compound & symmetry & theory & volume [Å^3/atom] & experiment \\
\hline
InNTiZr & P-3m1 & HSE06 & 15.8 & - \\
TlTiSbO6 & P312 & r2SCAN & 12.3 & - \\
Al$_2$FeSc$_6$ & Fm-3m & r2SCAN & 21.4 & - \\
maricite-type AgMgO$_4$V & - & r2SCAN & 12.0 & - \\
Mg8V5O16 & C2/m & r²SCAN+U & 10.0 & - \\
HoO$_3$Sc & Pnma & HSE06 & 12.1 & volume 12.26 Å³/atom (diffraction) \\
CsO$_8$P$_3$ & P-1 & r²SCAN+rVV10 & 16.3 & - \\
Zr2Cd & I4/mmm & r2SCAN & 22.2 & - \\
BaCdRh & C2/m & r2SCAN & 28.2 & - \\
NaGdTiO4 & Pbcm & r²SCAN+U & 12.7 & - \\
BaGe$_2$O$_5$ & Cmce & HSE06 & 12.3 & - \\
CuSe$_8$Ti$_4$ & C2/m & r²SCAN+rVV10 & 20.4 & - \\